Calculated properties

Within r2SCAN+rVV10, NiSe2 (space group P-3m1) is found to have an atomic volume of 18 Å3/atom. When NiSe2 (Pa-3) is measured, the volume is 17.65 Å³/atom (diffraction).
Within PET-MAD-S 1.6 (machine-learned potential), B₂PdPt (space group I4̄m2) (under an applied pressure of 4.5 GPa) (remark: without LO-TO splitting) is found to have a highest-frequency Γ mode without LO–TO splitting of 934 cm-1.
Within hybrid DFT (HSE06), molybdenum trisulphide (MoS₃) (space group Imma) (biaxial ε_∥ = +2%, (001) plane) is found to have an atomic volume of 19 Å3/atom.
Within DFT (r2SCAN), Cu₂FeO₆Sr₃ (space group C2/m) (cell parameters taken from Ca₃FeCu₂O₆) (remark: without LO-TO splitting) is found to have a highest-frequency Γ mode without LO–TO splitting of 598 cm-1.
Within DFT (r2SCAN), Ta3Cu2 (space group I4/mmm) (on the lattice of V3Cu2) is found to have an average distance from each atom to its closest neighbor of 2.480 Å and a ⟨d_NN⟩ (Ta site, 14-fold coordination) of 2.744 Å.
Within DFT (PBEsol), CaMg₇ (space group P6̄m2) is found to have a D_calc of 1.779 g cm⁻³, an average distance from each atom to its closest neighbor of 3.215 Å, an a of 6.590 Å, a unit-cell edge length c of 5.216 Å, an average bond length from Mg to its 12 closest atoms of 3.260 Å and an average bond length from Ca to its 12 closest atoms of 3.278 Å.
Mg2HgZnTeSe3 (space group Pmm2) was studied in DFT (r2SCAN), where its static relative permittivity equals 11.
N₄TeZn₃ (space group I4̄2m) was studied in r2SCAN+D3(BJ)+SOC, where its electron effective mass equals 0.11 m_e.